- Ga2SSe2 in I41md: r2SCAN+D4 (remark: doubtful: it includes the strain energy of another functional's geometry) formation energy -0.71 eV per atom
- ferroelectric NbLiO3 in R3c, -0.5% isotropic strain within the (11-20) plane: DFT (r2SCAN) (remark: without LO-TO splitting) highest zone-center phonon frequency 892 cm⁻¹ [measured: unstrained NbLiO3 (R-3): highest zone-centre phonon 738 cm⁻¹ (powder, Raman scattering)]
- Zn3CdS2Te2 in Pm: DFT (r2SCAN) lowest optical phonon at the zone centre (negative if imaginary) 45.65 cm⁻¹
- AlCuPtNi in Pmmm: SCAN (remark: doubtful: it includes the strain energy of another functional's geometry) formation energy -0.70 eV per atom
- NaO3At in R3c: hybrid DFT (HSE06) (remark: doubtful: two programs disagree under PBEsol) calculated band gap 2.78 eV
- ordered GaP0.6Sb0.4 in R3m: DFT-PBEsol lowest optical phonon at the zone centre (negative if imaginary) 36.05 cm⁻¹
- Sn2Li2Se3 in C2/m: hybrid DFT (HSE06) volume 24.9 Å³ per atom
- YSi2 in C2/m: DFT-PBEsol density of states within about 0.2 eV of the Fermi level 0.343 states/eV per atom, Drude plasma energy (mean over directions) 4.491 eV, resistivity times mean free path, ρλ (mean over directions) 17.74 10⁻¹⁶ Ω m²
- In3Ni2Co in P4/mmm: DFT-PBEsol elastic constant C13 125.5 GPa, elastic constant C33 175.1 GPa, elastic constant C44 77.56 GPa, largest spin moment on one atom 0.577 μB, Poisson's ratio (Hill average) 0.340, longitudinal speed of sound in a polycrystal 4.634 km/s
- Hf2SrBaO6 in R3: DD-RSH-CAM calculated smallest direct gap 7.606 eV
- La2SrBaSe6 in Cm: optB88-vdW (remark: doubtful: it includes the strain energy of another functional's geometry) formation energy -1.87 eV per atom
- AuPdPt4 in P2/m: DFT (LDA) density of states within about 0.4 eV of the Fermi level 1.342 states/eV per atom
- Cd4K2RbCsAs4 in C2/m: MACE-MPA-0 (machine-learned potential) (remark: without LO-TO splitting) highest zone-center phonon frequency 191 cm⁻¹
- MoNb2 in I4/mmm: DFT-PBEsol volume 16.7 Å³ per atom
- MgRh2NiC in P4/mmm: MS1 density of states within about 0.2 eV of the Fermi level 0.313 states/eV per atom
- ScLuAsTe in R3m: PET-OMat-S (machine-learned potential) lowest optical phonon at the zone centre (negative if imaginary) 101.8 cm⁻¹